PET-OMAD-S (machine-learned potential) run on A15 Ti3Pt, +2% biaxial strain parallel to (111) (remark: without LO-TO splitting) finished: highest-frequency Γ mode without LO–TO splitting = 305 cm-1
r2SCAN+D3(BJ) run on HfS2 [R-3m] (remark: without LO-TO splitting) finished: highest-frequency Γ mode without LO–TO splitting = 336 cm-1 [expt.: HfS2 (P-3m1): highest zone-centre phonon = 336 cm⁻¹ (single crystal, Raman scattering)]
PBEsol+D3(BJ) run on Cd2HgSeTeS [C2] finished: average electron effective mass = 0.04 m₀
PBEsol+D3(BJ) run on CaAl2S4 [P-42m] (remark: doubtful) finished: m_h* (harmonic average over directions) = 1.072 m₀
HSE06+BSE run on SbGaO2S [P4mm] finished: refractive index n at 589 nm with electron-hole interaction = 3.007
GGA-PBEsol run on Zn2SnSiO6 [R3], +3.6% biaxial strain in the (11-20) plane finished: average volume per atom = 10.3 Å3/atom
HSEsol run on ZnRh2 [Fd-3m] finished: lowest zone-centre optic mode frequency (negative when imaginary) = -123.6 cm-1
WC run on LiO [P-6m2] finished: average volume per atom = 8.3 Å3/atom [expt.: LiO (P63/mmc): volume = 8.47 Å³/atom (diffraction)]
HISS run on LaCu2SnGe [I4mm] finished: calculated band gap E_g = 0.00 eV
PET-MAD-S 1.6 (machine-learned potential) run on Ca2AlSi [Amm2] finished: lowest zone-centre optic mode frequency (negative when imaginary) = 155.7 cm-1
HSE run on CaLiScIn [F-43m], fixed CaMgScIn cell finished: average DOS within approximately ±0.2 eV of the Fermi level = 0.541 states/eV per atom, average electron speed at the Fermi level = 4.134 10⁵ m/s
r²SCAN run on InAu2Bi [Pmmn] finished: B_0 = 85 GPa